Calculated properties

Compound	Space group	System	Functional	Remark	Result	measured
β-Ga2O3	C2/m	neutral Ga vacancy (4-fold site), 30-atom cell	PBEsol	-	net spin magnetic moment per cell 3 μB; largest local spin magnetic moment μ_spin 0.614 μB	-
CoAg	-	film with its surfaces parallel to the (112̄0) planes, approximately 8 Å thick, {110} in cubic notation, with ruthenium replacing the outermost silver	LDA	-	net magnetic moment μ 1.25 μB/atom	-
spinel ZnCr₂Se₄	-	-	LDA	doubtful: the moment doesn't fit the electron count, so bands are partly filled on this k-mesh	calculated energy of the lowest unoccupied state relative to the highest occupied state 0.000 eV	-
rhombohedral Ni₆Al₇In₂	R3	-	PET-OMat-S (machine-learned potential)	-	formation energy from the elements -0.49 eV atom⁻¹	-
monoclinic HfZrS₃Te	Cm	2D sheet, number of layers: 5	LDA	doubtful	electron work function 5.31 eV	-
trigonal Ta₂NbC₃	P3̄m1	Ti dopant on a Nb site, 1 in every 4 substituted	PBEsol	-	electronic DOS in a window of about ±0.4 eV centered on the Fermi energy 0.324 states/eV per atom	-
Ti3Ir3GeSi2	P3	-	vdW-DF-C09	-	electronic DOS in a window of about ±0.4 eV centered on the Fermi energy 0.661 states/eV per atom	-
zinc-blende AlP	F-43m	(110) surface, 3.9 Å film	SevenNet-l3i5 (machine-learned potential)	-	surface formation energy 0.75 J/m2	-
rhombohedral TiTaCN	R3m	neutral antisite N on the C sublattice, supercell of 28 atoms	r2SCAN	-	average outward displacement of the defect's nearest neighbors 0.025 Å; largest atomic shift in the host crystal 0.035 Å	-
tetragonal Sn₂GeC	P4̄m2	-	PBEsol	-	atomic volume 21.8 A^3/atom	-
monoclinic Hf₂W₂N₅	C2/m	(010) facet, 8.5 Å thick film	rev-vdW-DF2	-	calculated electronic band gap 0.00 eV	-
CsCNS	Pnma	(100) surface, 4.1 Å film	TPSS	-	IP 5.88 eV	-
Pd2GeSi	Pmc21	-	PBEsol	-	density ρ 8.571 g/cm³; mean distance to the closest neighbouring atom 2.456 Å; lattice parameter a 3.478 Å; unit-cell parameter b 6.164 Å; unit cell dimension c 5.668 Å; average distance between Pd and its 10 nearest neighbours 2.688 Å	-
rhombohedral Zr₃Ta₂C₅	R3̄m	-	LAK	-	electronic DOS in a window of about ±0.4 eV centered on the Fermi energy 0.240 states/eV per atom	-
B6P	R-3m	neutral B-on-P antisite, 28-atom cell	SCAN	doubtful: the moment doesn't fit the electron count, so bands are partly filled on this k-mesh	calculated largest energy gap near the Fermi level 2.247 eV; calculated energy of the lowest unoccupied state relative to the highest occupied state 0.000 eV	undoped B6P (R-3m): band gap 3.35 eV
tetragonal yttrium nickel borocarbide	I4/mmm	(100) facet, 3.5 Å thick film	PBEsol	-	electron work function 4.39 eV	-
trigonal Ta₆CN₂	P312	neutral missing N atom (site 1 of 2), relative to the pure elements, supercell of 27 atoms	PBE	doubtful: it includes the strain energy of another functional's geometry	defect formation energy 3.79 eV	-
tetragonal ordered Ge₀.₅Si₂.₅N₄	I4̄	neutral antisite Ge on the Si sublattice (site 1 of 2), supercell of 28 atoms	HSE06@PBE	-	calculated largest energy gap near the Fermi level 5.054 eV; calculated energy of the lowest unoccupied state relative to the highest occupied state 5.054 eV	-
Mg2SiGeO6	Cm	-	PBE+D3(BJ)	doubtful: it includes the strain energy of another functional's geometry	formation energy from the elements -2.52 eV atom⁻¹	-
Cs2O	R-3m	(11-20) surface, 12.8 Å film	PBE0@PBE	-	IP 3.54 eV	-
W3MoO12	P4mm	neutral Mo-on-W antisite (site 3 of 3), 32-atom cell	LAK	-	calculated largest energy gap near the Fermi level 0.604 eV; calculated energy of the lowest unoccupied state relative to the highest occupied state 0.604 eV	-
zirconium sulfocarbide MAX phase	-	(112̄0) facet, 5.1 Å thick film	PBEsol	-	electron work function 3.45 eV	-
columbite-type tin(IV) oxide	-	(100) facet, 7.2 Å thick film	PBE	-	calculated smallest direct gap 1.333 eV	SnO2 (Pbcn): band gap 3.79 eV (film, (100) face, optical transmittance)
HfZrVSe6	P3m1	-	SevenNet-l3i5 (machine-learned potential)	doubtful: it includes the strain energy of another functional's geometry	formation energy from the elements -0.85 eV atom⁻¹	-
hexagonal molybdenum monophosphide	P6₃/mmc	-	PBEsol	-	electronic DOS in a window of about ±0.4 eV centered on the Fermi energy 0.416 states/eV per atom	-
orthorhombic GeSi₂N₄	Imma	neutral antisite Si on the N sublattice (next to 1 Ge and 3 Si), relative to the pure elements, supercell of 28 atoms	SevenNet-0 (machine-learned potential)	-	defect formation energy 6.81 eV	-
awaruite (Ni₃Fe)	-	(111) facet, 10.2 Å thick film	WC	doubtful: it includes the strain energy of another functional's geometry	surface formation energy 2.35 J/m2	-
trigonal ZrMoS₃Te	P3m1	-	LDA	doubtful	electronic DOS in a window of about ±0.4 eV centered on the Fermi energy 0.216 states/eV per atom	-
Ga5AlAs4Sb2	P1	Pb substituting for Ga (site 3 of 5), 1 in 10	WC	-	calculated energy of the lowest unoccupied state relative to the highest occupied state 0.000 eV	-
RhPt	P4/mmm	(110) surface, 5.8 Å film	PBE	-	electron work function 5.41 eV	-
GeSi2	P-3m1	Bi substituting for Ge, under +1% of biaxial strain in the (0001) plane ({111} on the underlying cubic axes), 1 in 8	PBE	doubtful	net spin magnetic moment per cell 0.000 μB; largest local spin magnetic moment μ_spin 0.000 μB	-
hexagonal Zn₃SSe₂	P6₃mc	(101̄0) facet, 6.9 Å thick film	RPBE	-	IP 5.83 eV	-